Computed values

Formula & Space group & System & Theory & Remark & Calculated energy band gap [eV] & lab value \\
\hline
tetragonal SrCuSF & #129 & - & DFT-PBEsol & - & 1.64 & band gap 3.1 eV \\
Ga2AlP3 & Cm & - & HSE06@PBE & - & 2.20 & - \\
orthorhombic Ca$_{2}$BiI & #74 & - & hybrid DFT (HSE06) & - & 1.00 & - \\
rhombohedral SrPdP$_{2}$O$_{6}$ & #146 & - & DFT (r2SCAN) & - & 1.13 & - \\
hcp Ar & P63/mmc & - & TASK & - & 13.19 & Ar (Fm-3m): band gap 14.16 eV (limit of the j=3/2 exciton series) \\
tetragonal Ni$_{8}$B$_{3}$C & #89 & (110) plane strained biaxially by -1.2% & HISS & - & 0.00 & - \\
trigonal ZrSnS$_{2}$Se$_{2}$ & #164 & - & PBE0 & - & 2.08 & - \\
tetragonal Pb$_{2}$TiO$_{4}$ & #139 & - & RS-DDH & - & 2.34 & - \\
hexagonal YAuO$_{2}$ & #194 & - & PBE0 & - & 4.39 & - \\
orthorhombic SnGeSe$_{2}$ & #31 & [100] axis strained uniaxially by +1% & hybrid DFT (HSE06) & - & 1.08 & - \\
monoclinic Y$_{4}$Ag$_{4}$Se$_{3}$STe$_{4}$ & #6 & - & r2SCAN+D3(BJ)-ATM & - & 1.91 & - \\
hexagonal Ti$_{3}$Pt$_{3}$Si$_{2}$Ge & #174 & - & DFT (LDA) & - & 0.00 & - \\
TaSn2PtSe8 & P3m1 & - & hybrid DFT (HSE06) & - & 0.00 & - \\
tetragonal AuIn$_{3}$As$_{2}$S$_{2}$ & #115 & lattice fixed to that of AgIn$_{3}$As$_{2}$S$_{2}$ & TPSSh & doubtful: the run may have ended in a false, metastable or unconverged electronic or spin state & 0.29 & - \\
monoclinic C$_{2}$H$_{5}$Cl & #14 & at 2 GPa & B3PW91 & - & 7.43 & - \\
MoC & P63/mmc & on the lattice of MoN & HSE12s+SOC & - & 0.00 & unstrained MoC (NaCl type, Fm-3m): band gap 0 eV (a metal, no gap) \\
Ba3NaMg4 & P4/mmm & - & hybrid DFT (HSE06) & - & 0.00 & - \\
monoclinic Ag$_{2}$HgSiSe$_{2}$Te$_{2}$ & #8 & ordered, space group Cm, 58% unlike pairs & hybrid DFT (HSE06) & - & 0.66 & - \\
Ca2Y3TiO8 & Cm & on the lattice of Ca2Y3LuO8 & DFT-PBEsol & - & 0.00 & - \\
rhombohedral Au$_{2}$AgIn$_{2}$Sn & #160 & (0001) plane strained biaxially by -2.4% & mTASK & - & 0.00 & - \\
tetragonal Cs$_{2}$SCl$_{2}$Br$_{4}$ & #139 & - & LC-ωPBE & - & 6.68 & - \\
rhombohedral FeZnPb$_{2}$O$_{6}$ & #146 & [0001] axis strained uniaxially by +3% & hybrid DFT (HSE06) & - & 0.00 & - \\
cubic La$_{6}$In$_{2}$N & #225 & - & DFT-PBEsol & - & 0.00 & - \\
rhombohedral Ti$_{3}$PtS$_{8}$ & #166 & at 4.5 GPa & HSE12s & - & 0.58 & - \\